Computed values

Task: estimate the r²SCAN result for Zr3InN2 [P63/mmc] (at 8 GPa).
Answer: volume 15.0 Å³ per atom

Task: estimate the PBEsol+SOC result for Rh2AgGe [Fm-3m].
Answer: volume 14.3 Å³ per atom

Q: What does r²SCAN give for Hf2VW3 [P4/mmm]?
A: The volume is 17.1 Å³ per atom.

Q: What does r²SCAN give for rubidium lead trichloride (RbPbCl3) [R-3c]?
A: The volume is 34.3 Å³ per atom.

Task: estimate the PET-OMat-S (machine-learned potential) result for Pd6CoAl2 [Fmmm] (+2% biaxial strain in the (001) plane).
Answer: volume 14.7 Å³ per atom

Q: What does GGA-PBEsol give for CaAu4In2 [I4/mmm]?
A: The volume is 20.2 Å³ per atom.

Task: estimate the EAM (force field) result for CoPt5Cu4 [P4/mmm].
Answer: volume 12.8 Å³ per atom

Q: What does EAM (force field) give for TiCo4Al3 [I4/mmm] (at 12 GPa)?
A: The volume is 12.5 Å³ per atom.

Task: estimate the HSE06 result for Ti4MoGeSi2 [Imm2] (+1.2% biaxial strain in the (001) plane).
Answer: volume 15.1 Å³ per atom

Q: What does PET-OMAD-S (machine-learned potential) give for Hf3TiC2S2 [P-3m1] (+2.4% biaxial strain in the (0001) plane)?
A: The volume is 14.4 Å³ per atom.

Q: What does B3PW91 give for BiSF [P4/nmm]?
A: The volume is 18.0 Å³ per atom.

Q: What does MACE-MPA-0 (machine-learned potential) give for carborundum (SiC) [P3m1]?
A: The volume is 10.6 Å³ per atom.
In the lab, SiC (24-layer polytype, R3m) shows a volume of 10.37 Å³/atom (diffraction).

Q: What does EAM (force field) give for Co3Ni5 [P4/mmm]?
A: The volume is 11.0 Å³ per atom.

Task: estimate the r²SCAN result for CrRu3 [Pm-3m] (+0.8% uniaxial strain along [001]).
Answer: volume 13.2 Å³ per atom

Q: What does HSE06 give for Ca2AlCrF10 [P-1] (at 6 GPa)?
A: The volume is 12.2 Å³ per atom.

Q: What does PET-MAD-S 1.6 (machine-learned potential) give for Ru2B3 [P63/mmc] (+2% biaxial strain in the (11-20) plane)?
A: The volume is 9.6 Å³ per atom.
In experiments on unstrained Ru2B3 (P63/mmc), the volume is 9.36 Å³/atom (diffraction).

Q: What does MACE-MPA-0 (machine-learned potential) give for Fe2Rh5Cu [I4/mmm]?
A: The volume is 13.7 Å³ per atom.

Task: estimate the PET-OMat-S (machine-learned potential) result for Zr5N4 [R-3m] (at 10 GPa).
Answer: volume 12.9 Å³ per atom

Q: What does GGA-PBEsol give for La2Ir3CdSi4 [P-4m2] (at 1.5 GPa)?
A: The volume is 17.9 Å³ per atom.

Q: What does r²SCAN give for NiAgCu6 [Pmm2] (+1% biaxial strain in the (010) plane)?
A: The volume is 12.2 Å³ per atom.

Task: estimate the rev-vdW-DF2 result for Hf3TaSe8 [P-3m1].
Answer: volume 24.1 Å³ per atom

Q: What does MACE-MPA-0 (machine-learned potential) give for CoNi3Fe4 [R3m]?
A: The volume is 11.6 Å³ per atom.

Task: estimate the GGA-PBEsol result for Pt7In [Fm-3m].
Answer: volume 15.5 Å³ per atom

Task: estimate the GGA-PBEsol result for TiTaGe [P4/nmm].
Answer: volume 16.7 Å³ per atom